* Si$_{3}$SnGe$_{2}$ (Cm, no. 8): PBEsol enthalpy of formation 0.08 eV per atom
* TaAsCl (R3m, no. 160), sheet, 1 layer: PBE+D3(BJ) enthalpy of formation -0.42 eV per atom
* YGaAl2O6 (R3): revPBE enthalpy of formation -2.57 eV per atom
* CuNiRh$_{4}$S$_{8}$ (copper nickel rhodium sulfide) (F$\bar{4}$3m, no. 216): PBE enthalpy of formation -0.46 eV per atom
* ordered Na$_{2}$AgSb$_{0.5}$As$_{0.5}$ (Amm2, no. 38): revPBE (remark: doubtful: it includes the strain energy of another functional's geometry) enthalpy of formation -0.38 eV per atom
* TiCoGe (titanium cobalt germanide) (P$\bar{6}$2m, no. 189): MACE-MPA-0 (machine-learned potential) enthalpy of formation -0.61 eV per atom
* Bi$_{3}$SbTe$_{6}$, sheet: SevenNet-l3i5 (machine-learned potential) enthalpy of formation -0.21 eV per atom
* GaAlO3 (Cm): PBE enthalpy of formation -2.38 eV per atom
* SiAs2O7 (P63/m): PBE+D2 (remark: doubtful: it includes the strain energy of another functional's geometry) enthalpy of formation -1.46 eV per atom
* Cr3CoS4Br4 (Amm2), sheet, 1 layer: rev-vdW-DF2 enthalpy of formation -0.76 eV per atom
* 2H-BaCoO$_{3}$ (P6$_{3}$/mmc, no. 194): r2SCAN enthalpy of formation -2.08 eV per atom
* Ba$_{2}$PCl (R$\bar{3}$m, no. 166): r2SCAN enthalpy of formation -1.96 eV per atom
* ordered Ga$_{0.8}$Al$_{0.2}$As (Imm2, no. 44): PBE enthalpy of formation -0.37 eV per atom
* GeCSi$_{8}$ (P1, no. 1): SevenNet-l3i5 (machine-learned potential) enthalpy of formation 0.12 eV per atom
* Y-In-Cu compound Y$_{4}$InCu$_{3}$ (Im$\bar{3}$m, no. 229): SevenNet-l3i5 (machine-learned potential) enthalpy of formation -0.28 eV per atom
* Li$_{3}$AlGa$_{2}$O$_{6}$ (lithium aluminum gallium oxide) (C2/m, no. 12): PBE (remark: doubtful: it includes the strain energy of another functional's geometry) enthalpy of formation -2.18 eV per atom
* YSc$_{2}$Al$_{2}$N$_{5}$ (yttrium scandium aluminum nitride) (Immm, no. 71): PBE (remark: doubtful: it includes the strain energy of another functional's geometry) enthalpy of formation -1.36 eV per atom
* SnPb3I8 (P-3m1): PBEsol+D3(BJ) (remark: doubtful: it includes the strain energy of another functional's geometry) enthalpy of formation -0.95 eV per atom
* Ni-Cu-In compound Ni$_{6}$CuIn$_{5}$ (Pmm2, no. 25): LDA (remark: doubtful: it includes the strain energy of another functional's geometry) enthalpy of formation -0.15 eV per atom
* Cd-Al compound CdAl$_{5}$ (P2/m, no. 10): PET-OMAD-S (machine-learned potential) enthalpy of formation 0.07 eV per atom
* CoPtSi$_{4}$ (cobalt platinum silicide) (R$\bar{3}$m, no. 166): r2SCAN (remark: doubtful: it includes the strain energy of another functional's geometry) enthalpy of formation -0.43 eV per atom
* Ga$_{2}$Al$_{2}$PN$_{3}$ (Fmm2, no. 42): PET-OMat-S (machine-learned potential) enthalpy of formation -0.69 eV per atom
* Rh-Co-Cu-Ni compound Rh$_{2}$CoCu$_{3}$Ni$_{2}$ (Fmm2, no. 42): PBEsol (remark: doubtful: it includes the strain energy of another functional's geometry) enthalpy of formation 0.12 eV per atom
* ordered Na$_{0.5}$Li$_{0.5}$NbO$_{3}$ (R3, no. 146): r2SCAN+rVV10 (remark: doubtful: it includes the strain energy of another functional's geometry) enthalpy of formation -2.68 eV per atom
* PdNiGeSi (P21/m): PBE enthalpy of formation -0.43 eV per atom
* ordered SrHf$_{0.5}$Zr$_{0.5}$O$_{3}$ (I4/m, no. 87): SevenNet-0 (machine-learned potential) enthalpy of formation -3.35 eV per atom
* Mg$_{4}$Zn$_{3}$O$_{7}$ (magnesium zinc oxide) (R$\bar{3}$m, no. 166): BLYP (remark: doubtful: it includes the strain energy of another functional's geometry) enthalpy of formation -2.33 eV per atom
* TiBr3 (R-3): r2SCAN (remark: doubtful: it includes the strain energy of another functional's geometry) enthalpy of formation -1.57 eV per atom [experiment: formation enthalpy = -131.5 kcal/mol (BiI3 type, 298 K)]
* WO3 (P4/nmm): RPBE enthalpy of formation -2.08 eV per atom [experiment: WO3 (P21/c): formation enthalpy = -201.4 kcal/mol]
* SnTiO$_{4}$ (tin titanium oxide) (Pmn2$_{1}$, no. 31): PBE enthalpy of formation -2.32 eV per atom
* 2H-TaS2 (P63/mmc), sheet, 1 layer: MS2 (remark: doubtful: it includes the strain energy of another functional's geometry) enthalpy of formation -1.10 eV per atom
* alpha-Si$_{3}$N$_{4}$: MS2 (remark: doubtful: it includes the strain energy of another functional's geometry) enthalpy of formation -1.18 eV per atom [experiment: formation enthalpy = -828.7 kJ/mol (powder, 298.15 K, fluorine combustion calorimetry)]